First-principles data

Task: estimate the HSE06 result for the magnesium titanium gold silicide MgTiAu2Si2 [P-6m2] (constrained to the MgScAu2Si2 lattice).
Answer: magnetization M 0.01 μB per atom

Q: What does GGA-PBEsol give for In3AlP3Sb [R3m] (+3.38% [0001]/[11-20] shear strain) (remark: without LO-TO splitting)?
A: The maximum zone-center phonon frequency (no LO-TO splitting) is 347 1/cm.

Task: estimate the SevenNet-l3i5 (machine-learned potential) result for Zr2Au3In2 intermetallic [R-3m] (remark: doubtful: it relaxed to a cell whose proportions differ from the given one's by over 8%).
Answer: formation energy per atom -0.38 eV per atom

Task: estimate the GGA-PBEsol result for thortveitite-type In2Si2O7 (uniaxial strain ∥ [010]: -1.6%).
Answer: total energy per atom referenced to zero strain 1.232 meV per atom and uniaxial stress (+ tensile, − compressive) -2.034 GPa

Task: estimate the GGA-PBEsol result for Mo5RhAl2 intermetallic [P-4m2].
Answer: C33 421.9 GPa, C44 83.72 GPa, Hill-averaged Poisson ratio 0.308, longitudinal acoustic velocity (polycrystalline average) 6.456 km s⁻¹, speed of sound (shear waves, polycrystal) 3.401 km s⁻¹ and Debye temperature ΘD from the average sound velocity 461.5 K

Q: What does PET-MAD-S 1.6+D3(BJ) (machine-learned potential) give for Ca2AgSb [Fm-3m] (remark: without LO-TO splitting)?
A: The maximum zone-center phonon frequency (no LO-TO splitting) is 179 1/cm.

Task: estimate the HSE06 result for Co2In3 intermetallic [P-3m1].
Answer: electronic DOS in a window of about ±0.2 eV centered on the Fermi energy 0.296 states/eV per atom, spin polarization near the Fermi level 10.15 % and maximum local spin moment 1.980 μB

Task: estimate the r²SCAN result for the tantalum niobium carbide TaNbC2 [P-6m2] (remark: without LO-TO splitting).
Answer: maximum zone-center phonon frequency (no LO-TO splitting) 681 1/cm

Q: What does HSE06 give for Zr4FeNi intermetallic [I422]?
A: The electronic DOS in a window of about ±0.4 eV centered on the Fermi energy is 0.705 states/eV per atom, the highest phonon frequency at q = 0 for the cell used in the calculation is 220.3 1/cm and the alloy formation enthalpy from the I4/mcm parent compounds Zr2Ni and Zr2Fe is 11.25 meV per atom.

Q: What does r²SCAN give for the magnesium copper tin telluride MgCu2SnTe4 [I-4] (remark: doubtful: the gap is so narrow that the bands may be inverted)?
A: The harmonic mean of the directional hole effective masses is 0.138 m_0.

Q: What does HSE06 give for gamma-GeSi2N4 (at 5 gigapascals)?
A: The theoretical Eg^dir is 4.907 eV.

Q: What does AM05 give for Ni3In2Ag intermetallic [P6/mmm]?
A: The electronic DOS in a window of about ±0.2 eV centered on the Fermi energy is 0.780 states/eV per atom.

Task: estimate the GGA-PBEsol result for Al3PAs2 [I-4m2] ((001)-plane biaxial strain: +1%).
Answer: total energy per atom referenced to zero strain 1.515 meV per atom and half-trace of the in-plane stress tensor (compression negative) 1.105 GPa

Q: What does PBEsol+DMFT give for VCr3SeS5 [P1] (remark: not the ground state)?
A: The highest long-lived on-site d-electron moment in the paramagnetic (PM) phase is 3.088 μB and the largest instantaneous d-shell magnetic moment is 3.309 μB.

Task: estimate the r²SCAN result for TiSi3C4 [R3m] (remark: without LO-TO splitting).
Answer: maximum zone-center phonon frequency (no LO-TO splitting) 873 1/cm

Task: estimate the r2SCAN+D3(BJ)+SOC result for InAlP2 [Pmn21].
Answer: volume 22.7 Å³ per atom

Q: What does HSE06 give for the calcium platinum lead oxide CaPtPb2O6 [Cmmm] (at 2.5 gigapascals) (remark: without LO-TO splitting)?
A: The maximum zone-center phonon frequency (no LO-TO splitting) is 671 1/cm.

Q: What does rev-vdW-DF2 give for the silver germanide Ag3Ge [Pm-3m]?
A: The volume is 17.8 Å³ per atom.

Task: estimate the OFR2 result for TiMo5Ir2 intermetallic [P-4m2].
Answer: electronic DOS in a window of about ±0.2 eV centered on the Fermi energy 1.000 states/eV per atom

Q: What does r²SCAN give for the barium strontium gallium silicide BaSrGa2Si2 [Pmm2]?
A: The theoretical density is 4.586 g/cm3, the avg. NN distance rNN is 2.768 Å, the mean bond length at the Sr site for 12-fold coordination is 3.466 Å and the mean bond length at the Ba site for 12-fold coordination is 3.479 Å.

Q: What does GW (G0W0@HSE06) give for the gold bismuth sulfide AuBiS2 [R-3m]?
A: The theoretical electronic band gap is 1.39 eV.

Q: What does MS-B86bl give for the strontium manganese antimonide SrMn2Sb2 [P-3m1] (remark: not the ground state; doubtful: it relaxed to a cell whose proportions differ from the given one's by over 8%)?
A: The volume is 29.3 Å³ per atom.

Q: What does SevenNet-0 (machine-learned potential) give for NbAuLi intermetallic [Cmme] (constrained to the NbAuAg lattice) (remark: doubtful: it relaxed to a cell whose proportions differ from the given one's by over 8%; without LO-TO splitting)?
A: The maximum zone-center phonon frequency (no LO-TO splitting) is 357 1/cm.

Task: estimate the HSE06 result for MnIr2 [Cmmm] (+2.4% uniaxial strain along [010]).
Answer: electronic DOS in a window of about ±0.2 eV centered on the Fermi energy 0.695 states/eV per atom, spin polarization near the Fermi level 27.46 %, maximum local spin moment 4.085 μB, total energy per atom referenced to zero strain 5.951 meV per atom and uniaxial stress (+ tensile, − compressive) 5.675 GPa

Task: estimate the GGA-PBEsol result for PbHg2ZnTe4 [P3m1].
Answer: formation energy per atom -0.16 eV per atom

Q: What does r²SCAN give for YZrCu [P4/nmm]?
A: The formation energy per atom is -0.12 eV per atom.

Q: What does MACE-MPA-0 (machine-learned potential) give for the barium copper arsenide BaCu4As2 [Cmmm]?
A: The bulk modulus K is 51 GPa.

Task: estimate the r²SCAN result for SrCaMg4Ga2Sn2 [Amm2].
Answer: formation energy per atom -0.45 eV per atom

Q: What does r²SCAN give for Pt5GeSi3 [Amm2] (on the lattice of Pt5PdSi3)?
A: The avg. NN distance rNN is 2.396 Å and the mean distance d_avg of the 12 nearest atoms from the Ge site is 2.695 Å.

Task: estimate the GGA-PBEsol result for Mg3ZnS3Te [Pm].
Answer: wavenumber of the lowest-lying optical phonon at the Brillouin zone centre (negative if imaginary) 56.23 1/cm, ε∞ (isotropic average) 5.140 and zero-frequency electronic refractive index (directional average) 2.267

Task: estimate the r²SCAN result for PdAu7 intermetallic [Fm-3m].
Answer: electronic DOS in a window of about ±0.2 eV centered on the Fermi energy 0.292 states/eV per atom

Task: estimate the HSE06 result for HgCdC4N4S4 [I-4] (uniaxial strain ∥ [100]: +1.5%).
Answer: theoretical Eg^dir 3.712 eV
In the lab, unstrained HgCdC4N4S4 (I-4) shows a band gap of 3.27 eV.